DFT results

* BaCaAg4 (P6/mmm, No. 191): r2SCAN meta-GGA volume 26.4 Å³/atom
* Mo5IrB4 (P4/m, No. 83): r2SCAN meta-GGA volume 11.3 Å³/atom
* Ca2GaAlO5 (Ima2, No. 46): r2SCAN meta-GGA volume 11.8 Å³/atom
* BeH2 (I-42d, No. 122): HSE06 hybrid DFT volume 8.1 Å³/atom; vs experiment: BeH2 (Ibam): volume 8.09 Å³/atom (diffraction)
* HfSbTe (Immm, No. 71): r2SCAN meta-GGA volume 25.4 Å³/atom
* BeS3 (I-43m, No. 217): HSE06 hybrid DFT volume 20.5 Å³/atom
* InPaO4 (P4/mmm): HSE06 hybrid DFT volume 12.3 Å³/atom
* LiTaCoIn (F-43m, No. 216): r2SCAN meta-GGA volume 14.2 Å³/atom
* HgSnF6 (R-3, No. 148): r2SCAN meta-GGA volume 15.2 Å³/atom
* OF2 (Aea2, No. 41): HSEsol volume 20.3 Å³/atom
* ZnBeS2 (Pmc21): r2SCAN meta-GGA volume 16.9 Å³/atom
* ZnBe4(CN2)5 (I-4, No. 82): r²SCANh volume 10.0 Å³/atom
* InSiAsS (R3m, No. 160): r²SCAN+rVV10 volume 24.6 Å³/atom
* HfNb3C3N (P4/mmm, No. 123): r2SCAN meta-GGA volume 11.4 Å³/atom
* Y3Ga5Si (P-62m, No. 189): r2SCAN meta-GGA volume 20.4 Å³/atom
* ZnBe2O3 (I-4m2, No. 119): r2SCAN meta-GGA volume 8.3 Å³/atom
* Na4CdP2 (Pmn21): r²SCAN+rVV10 volume 24.3 Å³/atom
* rhombohedral Lu6MoO12: r2SCAN meta-GGA volume 12.8 Å³/atom
* RbTl2LaSeS2 (P21/m, No. 11): r²SCAN+rVV10 volume 33.1 Å³/atom
* AgAl2Si2As5 (C2, No. 5): r2SCAN meta-GGA volume 22.4 Å³/atom
* Cu3Co2RhO6 (C2/m, No. 12): r²SCAN+U volume 10.5 Å³/atom
* ThGe4S6 (P-1): r²SCAN+rVV10 volume 25.2 Å³/atom
* TlGa3Al4I16 (P2): r2SCAN meta-GGA volume 42.2 Å³/atom
* Ge4O7F (Imm2): r2SCAN meta-GGA volume 10.0 Å³/atom